First-principles data

crystal; space group; system; theory; remark; result; experimental value
MgGeO3 ilmenite; -; (0001) face, 9.2-Å-thick slab; HSEsol; -; calculated direct gap E_g,dir 5.599 eV; bulk MgGeO3 (Pbca): optical gap 5.68 eV (polycrystal, 295 K, diffuse reflectance)
Ag2TaNbO6; R3; -; PBEsol; -; average volume per atom 12.0 A^3/atom; -
Ag2PdO2; Immm; (100) face, 9.2-Å-thick slab; PBE; -; surface energy 1.09 J m⁻²; -
ordered WTe0.75Se1.25; -; freestanding sheet; HSE06@PBE; doubtful; E_vac − E_VBM 4.92 eV; -
Al2CTe; R3m; (11-20) face, 9.1-Å-thick slab; HSEsol; -; calculated direct gap E_g,dir 1.239 eV; -
ordered Mg0.5Zn0.5O; Cm; (010) face, 6.5-Å-thick slab; HSE06@PBE; -; calculated electronic band gap 3.88 eV; Mg0.5Zn0.5O (alloy, P63mc): band gap 4.5 eV (film)
ordered Mo3Ga0.5Al0.5; Pm-3; Al_Ga[0], 32-atom simulation cell; PBEsol; -; "mean outward relaxation of the nearest neighbours around the defect 0.000 angstrom; maximum displacement of a host atom from its unrelaxed position 0.003 angstrom"; -
SrPbCl4; -; (11-20)-oriented film, roughly 8 Å in thickness, corresponding to a {110} face of the cubic parent; PBE; -; "lattice parameter along the a axis 8.620 angstrom; unit-cell parameter b 8.646 angstrom; mean nearest-neighbor separation 2.961 angstrom; z_max − z_min of the atomic positions 5.004 angstrom"; -
zinc-blende BeSe; F-43m; neutral H interstitial, 54-atom cell; revPBE+D3(BJ); doubtful: the moment doesn't fit the electron count, so bands are partly filled on this k-mesh; "calculated width of the largest electronic gap close to E_F 1.419 eV; calculated occupied-unoccupied gap 0.000 eV"; undoped BeSe (F-43m): band gap 4.0 eV
In4As2PSb; P-42m; -; PET-MAD-S 1.6 (machine-learned potential); -; "Voigt–Reuss–Hill shear modulus 23.69 GPa; Young's modulus (Voigt–Reuss–Hill average) 62.02 GPa; highest Γ-point phonon frequency of the simulation cell 284.2 cm⁻¹; ΔE_mix vs. P-43m In4P3Sb and P-43m In4As3Sb 0.441 meV per atom; Poisson's ratio (Hill) 0.309; empirical-model Hv 3.577 GPa"; -
W2Mo; Cmme; (110) face, 3.8-Å-thick slab; LDA; -; near-Fermi-level density of states (DOS, window half-width ≈ 0.2 eV) 1.082 states/eV per atom; -
Ta3W3N4; P4mm; O_N (site 4 of 4), 25% O-doped; WC; -; near-Fermi-level density of states (DOS, window half-width ≈ 0.4 eV) 0.336 states/eV per atom; -
double perovskite LiLa2TaO6; -; -; vdW-DF-cx; doubtful: it includes the strain energy of another functional's geometry; ΔE_f -3.38 eV per atom; -
WGeSi; -; (110)-oriented film, thickness: approx. 9 Å; PBE; -; electron work function 4.37 eV; -
SnPbS2; P4/mmm; -; PBE; -; average volume per atom 26.1 A^3/atom; -
In2SbAs; P-4m2; (100) surface, 11.4 Å film; PBE; -; "mean nearest-neighbor separation 2.744 angstrom; slab thickness d between the centres of the outermost atoms 9.870 angstrom; min. internuclear distance 2.649 angstrom"; -
Ga2NAs; P3m1; (11-20) face, 5.4-Å-thick slab; PBEsol; -; CBM depth below vacuum 4.54 eV; -
Ge5Si2C; P3m1; (11-20) face, 7.5-Å-thick slab; PBE; doubtful: it includes the strain energy of another functional's geometry; surface energy 0.37 J m⁻²; -
wurtzite MgTe; -; (11-20) face, 11.5-Å-thick slab; LDA; -; E_vac − E_VBM 6.04 eV; -
SrCrO4; P21/c; (001) surface, 3.4 Å film; PBE; doubtful; calculated direct gap E_g,dir 2.982 eV; -
GeSi5; Imm2; Mg_Si (next to 2 Ge and 2 Si), sublattice concentration 1/25; PBE; -; "lattice parameter along the a axis 3.907 angstrom; unit-cell parameter b 11.70 angstrom; lattice parameter c 5.580 angstrom; ⟨d_NN⟩ (dopant site, 4-fold coordination) 2.580 angstrom; volume change per atom 1.708 %"; -
InAlAsSb; R3m; -; WC; -; calculated electronic band gap 0.00 eV; -
La2ScAlO6; R-3; Cd_Al, sublattice concentration 1/4; PBE; -; "net magnetic moment of the simulation cell (spin only) 1 μB; largest atomic spin magnetic moment 0.126 μB"; -
TlBiSe2; R-3m; V_Tl[0], 28-atom supercell, referenced to the pure elements; PBE; doubtful: it includes the strain energy of another functional's geometry; E_form 0.85 eV; -